{"compound": "orthorhombic InSnI3", "space_group": "Pnma", "method": "r2SCAN+rVV10", "atomic volume [Å³/atom]": 39.6}
{"compound": "tetragonal NaIr3GaAl2", "space_group": "P4/nmm", "method": "r2SCAN+rVV10", "atomic volume [Å³/atom]": 16.0}
{"compound": "Sc2ZrRe3Os2", "space_group": "R-3m", "method": "r2SCAN", "atomic volume [Å³/atom]": 17.3}
{"compound": "orthorhombic Cs2P2S6", "space_group": "Immm", "method": "r2SCAN", "atomic volume [Å³/atom]": 31.6}
{"compound": "tetragonal La10Os7Ir3Si10", "space_group": "P-4m2", "method": "r2SCAN", "atomic volume [Å³/atom]": 21.6}
{"compound": "vacancy-ordered double perovskite cesium hexachlorotellurate", "method": "r2SCAN", "atomic volume [Å³/atom]": 32.8, "measured": "volume = 31.65 Å³/atom (diffraction)"}
{"compound": "TaS2", "space_group": "Ama2", "method": "r2SCAN+rVV10", "atomic volume [Å³/atom]": 20.4, "measured": "TaS2 (Fmm2): volume = 35.06 Å³/atom (diffraction)"}
{"compound": "tetragonal ZrCo2Si2", "space_group": "P4/nmm", "method": "r2SCAN", "atomic volume [Å³/atom]": 13.3}
{"compound": "trigonal MgSb6", "space_group": "P-31m", "method": "r2SCAN+rVV10", "atomic volume [Å³/atom]": 34.9}
{"compound": "Ni3V2O8", "space_group": "P4332", "method": "r2SCAN+U", "atomic volume [Å³/atom]": 10.7, "measured": "Ni3V2O8 (Cmce): volume = 10.74 Å³/atom (diffraction)"}
{"compound": "rhombohedral Li14Pt5B10C10", "space_group": "R-3m", "method": "r2SCAN+D4", "atomic volume [Å³/atom]": 8.9}
{"compound": "trigonal BiCdSbO6", "space_group": "P312", "method": "HSE06", "atomic volume [Å³/atom]": 13.5}
{"compound": "triclinic NiAl3V4O16", "space_group": "P1", "method": "r2SCAN+U", "atomic volume [Å³/atom]": 11.8}
{"compound": "monoclinic RbTaNb2O8", "space_group": "P2/c", "method": "r2SCAN", "atomic volume [Å³/atom]": 14.3}
{"compound": "monoclinic Cu3AsSe3S", "space_group": "Cm", "method": "r2SCAN", "atomic volume [Å³/atom]": 20.5}
{"compound": "monoclinic AlReO4", "space_group": "P21/c", "method": "r2SCAN", "atomic volume [Å³/atom]": 9.7}
{"compound": "monoclinic KS9", "space_group": "C2", "method": "r2SCAN+rVV10", "atomic volume [Å³/atom]": 28.0}
{"compound": "Mg3ZnO4", "space_group": "Pm-3m", "method": "HSE06", "atomic volume [Å³/atom]": 9.4}
{"compound": "tetragonal TiVO4", "space_group": "I41md", "method": "r2SCAN+U", "atomic volume [Å³/atom]": 10.1}
{"compound": "Ta3Ru5B2", "space_group": "P4/mbm", "method": "r2SCAN", "atomic volume [Å³/atom]": 13.2}
{"compound": "tetragonal Mo5ReSi2", "space_group": "P4mm", "method": "PBEsol", "atomic volume [Å³/atom]": 14.4}
{"compound": "trigonal Y2RuTe2", "space_group": "P-3m1", "method": "r2SCAN+rVV10", "atomic volume [Å³/atom]": 28.0}
{"compound": "orthorhombic neodymium orthoborate", "space_group": "Pnma", "method": "r2SCAN", "atomic volume [Å³/atom]": 11.7, "measured": "volume = 11.73 Å³/atom (diffraction)"}
{"compound": "monoclinic Ti2Se3S3", "space_group": "Pm", "method": "r2SCAN", "atomic volume [Å³/atom]": 20.8}
{"compound": "B2 YZn", "space_group": "Pm-3m", "method": "r2SCAN", "atomic volume [Å³/atom]": 22.7, "measured": "volume = 22.90 Å³/atom (diffraction)"}
{"compound": "tetragonal KMoO3(OH)", "space_group": "P43", "method": "r2SCAN", "atomic volume [Å³/atom]": 15.1}
{"compound": "trigonal Ni2GeAs2TeO12", "space_group": "P312", "method": "HSE06", "atomic volume [Å³/atom]": 10.2}
{"compound": "monoclinic Cd6Te5S", "space_group": "Cm", "method": "r2SCAN+rVV10", "atomic volume [Å³/atom]": 32.8}
{"compound": "Li2IrO3", "space_group": "P-1", "method": "r2SCAN", "atomic volume [Å³/atom]": 8.9}
{"compound": "Ba4Ni3Cr(P2O7)4", "space_group": "P1", "method": "r2SCAN+U", "atomic volume [Å³/atom]": 13.6}
{"compound": "triclinic Cs2Ge2SiO7", "space_group": "P1", "method": "r2SCAN+rVV10", "atomic volume [Å³/atom]": 18.3}
{"compound": "monoclinic Ag2In8SbAs6Te3", "space_group": "C2", "method": "r2SCAN", "atomic volume [Å³/atom]": 30.5}